DFT results

When a slab model of the (110) surface of BPC₂ (~11 Å slab cut parallel to {112} of the tetragonal parent structure, with In occupying the outermost B sites) is calculated with HSE06@PBE, the theoretical Eg (direct) is 1.366 eV.
We ran DFT (PBE) on the (11-20) surface of HgZnBiBr (space group P3m1) (7.0 Å film) and found that its theoretical Eg (direct) is 0.772 eV.
Experimentally, BN (hexagonal layered, P63/mmc) has a smallest direct gap of 6.36 eV (film, 300 K, photocurrent excitation spectroscopy). When boron nitride (BN) (space group P6̄m2) is calculated with DFT (r2SCAN), the theoretical Eg (direct) is 5.093 eV.
Experiment gives bulk SnS (orthorhombic, Pnma) a smallest direct gap of 1.3 eV. We ran HSE06@PBE on the (110) surface plane of tin monosulfide (SnS) (space group Pnma) (5.6 Å slab) and found that its theoretical Eg (direct) is 1.553 eV.
In the lab, bulk MgTe (F-43m) shows a band gap of 3.5 eV (quoted in the Experimental column of Table 1). We ran rSCAN on zinc-blende magnesium telluride(110) surface (11.5 Å slab) and found that its theoretical Eg (direct) is 2.954 eV.
When the (010) surface of InSc2BN4 (space group Cm) (5.2 Å film) is calculated with HSEsol (remark: doubtful: the cells may differ in a second way, such as a distortion that only some of them made, so their differences needn't come from the stated change), the theoretical Eg (direct) is 1.725 eV.
When Si₃GeSn₂(100) surface (space group I4̄m2) (8.3 Å thick hydrogen-passivated film) is calculated with PBE0@PBE, the theoretical Eg (direct) is 2.149 eV.
We ran HSE06@PBE on delafossite silver aluminate(112̄0) surface (space group R3̄m) (5.8 Å slab) and found that its theoretical Eg (direct) is 2.756 eV.
We ran HSE06@PBE on the (100) surface of Ba2ZrS4 (space group I4/mmm) (4.9 Å film) and found that its theoretical Eg (direct) is 2.933 eV.
We ran HSE06@PBE on the (11-20) surface of Cs2PtC2 (space group P-3m1) (11.5 Å film) and found that its theoretical Eg (direct) is 1.895 eV.
Experiment gives Ta2O5 (Amm2) a band gap of 4.0 eV (powder, diffuse reflectance). We ran DFT (PBEsol) on tantalum pentoxide (Ta₂O₅) (space group Pmmn) and found that its theoretical Eg (direct) is 2.777 eV.
When WSSe (alloy, P63/mmc) is measured, the optical gap is 1.77 eV (1 layer, micro-photoluminescence peak). We ran vdW-DF-cx on a sheet of 2H-WSSe (space group P63mc) (1 layer) and found that its theoretical Eg (direct) is 1.817 eV.
We ran HSE06@PBE on a slab model of the (100) surface of zirconia (ZrO₂) (around 10 Å in thickness) and found that its theoretical Eg (direct) is 5.449 eV.
In the lab, Li3Sb (Fm-3m) shows a smallest direct gap of 3.1 eV (film, optical). When the (112̄0) surface plane of lithium antimonide (Li₃Sb) (space group P6₃/mmc) (11.4 Å slab) is calculated with HSE06@PBE, the theoretical Eg (direct) is 1.174 eV.
Experimentally, bulk Zn2NCl (Pna21) has a band gap of 3.21 eV. When an ultrathin sheet of Zn₂NCl (space group R3m) (thickness of 2 layers) is calculated with hybrid DFT (HSE06), the theoretical Eg (direct) is 0.840 eV.
When the (0001) surface of β-Ge3N4 (space group P63/m) (6.2 Å film) is calculated with HSE06@PBE, the theoretical Eg (direct) is 2.305 eV.
We ran HSE06@PBE on ordered CdS₀.₅Se₀.₅(100) surface (space group Pmn2₁) (6.3 Å slab) and found that its theoretical Eg (direct) is 2.807 eV.
When Cd₅HgS₆(010) surface (space group Cm) (18.9 Å slab) is calculated with PBE0@PBE, the theoretical Eg (direct) is 2.638 eV.
Experimentally, bulk ZnSnO3 (R-3) has a band gap of 3.7 eV (powder, optical absorption). We ran PBE+U on the (001) surface plane of zinc metastannate (ZnSnO₃) (space group C2/m) (17.6 Å slab) and found that its theoretical Eg (direct) is 1.641 eV.
Experimentally, bulk GaS (P63/mmc) has a smallest direct gap of 3.05 eV. When an ultrathin sheet of 2H-gallium(II) sulfide (layer number N = 1) is calculated with HSE06@PBE, the theoretical Eg (direct) is 3.605 eV.
As measured, bulk HfO2 (phase not stated) has a smallest direct gap of 5.9 eV. We ran DFT (PBE) on cotunnite hafnium oxide(001) surface (9.8 Å slab) and found that its theoretical Eg (direct) is 3.813 eV.
When GaAlS₃(100) surface (space group C2/m) (22.7 Å slab) is calculated with HSE06@PBE, the theoretical Eg (direct) is 2.444 eV.
When MgZnSSe(112̄0) surface (space group R3m) (4.0 Å slab) is calculated with HSE06@PBE, the theoretical Eg (direct) is 4.035 eV.
When Mg₆S₃Te₂Se(101̄0) surface (space group P31m) (19.2 Å slab) is calculated with HSE06@PBE, the theoretical Eg (direct) is 3.143 eV.
When wurtzite-derived zinc silicon nitride(100) surface (7.9 Å slab) is calculated with DFT (LDA), the theoretical Eg (direct) is 2.196 eV.
When the (010) surface of Li3AlGa2S3Se3 (space group Cm) (16.5 Å film) is calculated with HSE06@PBE, the theoretical Eg (direct) is 2.207 eV.
When GaP (P63mc) is measured, the band gap is 2.19 eV (nanostructure, film, 10 K, photoluminescence excitation). When 2H-gallium phosphide(112̄0) surface (3.9 Å slab) is calculated with HSE06@PBE, the theoretical Eg (direct) is 2.800 eV.
We ran rev-vdW-DF2 on an ultrathin sheet of InGaSSe (space group R3m) (thickness of 3 layers) and found that its theoretical Eg (direct) is 0.933 eV.
We ran DFT (PBE) on the (100) surface plane of lanthanum silver oxysulfide (LaAgOS) (space group P4/nmm) (16.4 Å slab) and found that its theoretical Eg (direct) is 1.117 eV.
In experiments on bulk SiO2 (P42/mnm), the optical gap is 8.75 eV (single crystal, 290 K, optical absorption threshold). When rutile-type silica(100) surface (4.2 Å slab) is calculated with HSE06@PBE, the theoretical Eg (direct) is 6.659 eV.
When bulk Si (Fd-3m) is measured, the smallest direct gap is 3.3 eV (approximate direct optical transition threshold). We ran PW91 on R8 silicon(101̄0) surface (space group R3̄) (8.9 Å thick hydrogen-passivated film) and found that its theoretical Eg (direct) is 1.187 eV.
We ran DFT (PBE) on In2Al3PAs4 (space group Imm2) and found that its theoretical Eg (direct) is 1.252 eV.